| crystal | space group | system | theory | remark | result | experiment |
|---|---|---|---|---|---|---|
| monoclinic TiNbAl6 | C2/m | - | DFT-PBEsol | - | average volume per atom 15.6 Å^3/atom | - |
| trigonal Hf2ZrNb3N6 | P3m1 | +2% biaxial strain in the (0001) plane | DFT (LDA) | - | (0001) out-of-plane strain -1.838 % | - |
| hexagonal molybdenum phosphide | - | +1.2% uniaxial strain along [11-20] | DFT-PBE | - | lattice constant c 3.186 Å; mass per unit volume 7.207 g/cm^3; mean distance to the closest neighbouring atom 2.459 Å; shortest P nearest-neighbour distance 2.459 Å; largest P–ligand distance in the first coordination shell 2.466 Å; avg. transverse strain εT -0.290 % | unstrained MoP (P-6m2): a = 3.22, c = 3.19 Å; unstrained MoP (hexagonal, P-6m2): density = 7.34 g/cm³ (298 K) |
| zinc-blende GaSb | F-43m | +2% biaxial strain in the (001) plane, other dimensions held | DFT-PBEsol | - | lowest optical-branch frequency at the BZ center (negative for an imaginary mode) 210.9 cm-1 | - |
| Zn3S2Te | P3m1 | - | PET-OMAD-S (machine-learned potential) | without LO-TO splitting | top zone-centre optical mode 330 cm-1 | - |
| wurtzite aluminum nitride | P6_3mc | -2.25% uniaxial strain along [11-20] | DFT-PBEsol | - | calculated min. direct gap 4.218 eV | unstrained AlN (adamantine, P63mc): band gap = 6.2 eV (300 K) |
| Cd5Hg3Te8 | Pm | Pm order with 54% unlike pairs | vdW-DF-cx | doubtful: it includes the strain energy of another functional's geometry | ΔHf -0.23 eV per atom | - |
| orthorhombic KBiSn2O6 | Amm2 | +2% uniaxial strain along [010] | DFT-PBE | - | unit-cell parameter a 8.216 Å; cell parameter along the b axis 5.928 Å; lattice constant c 5.897 Å; mass per unit volume 6.723 g/cm^3; mean distance to the closest neighbouring atom 2.162 Å; shortest K nearest-neighbour distance 2.946 Å | - |
| ZrSnSe4 | - | sheet, +0.75% biaxial strain in its plane | DFT-PBE | - | work function 5.93 eV | - |
| monoclinic Li2CuO2 (lithium cuprate) | C2/c | -1.5% uniaxial strain along [100] | SevenNet-0 (machine-learned potential) | - | average volume per atom 10.7 Å^3/atom | unstrained Li2CuO2 (Immm): volume = 9.62 Å³/atom (diffraction) |
| monoclinic IrPtSi2 | P2_1/m | -0.75% biaxial strain in the (100) plane | PET-MAD-S 1.6 (machine-learned potential) | - | strain energy 1.781 meV atom⁻¹; average in-plane stress (σxx + σyy)/2 (tensile > 0) -2.569 GPa | - |
| LiCuSi | P-62m | - | SevenNet-0 (machine-learned potential) | - | lowest optical-branch frequency at the BZ center (negative for an imaginary mode) 84.92 cm-1 | - |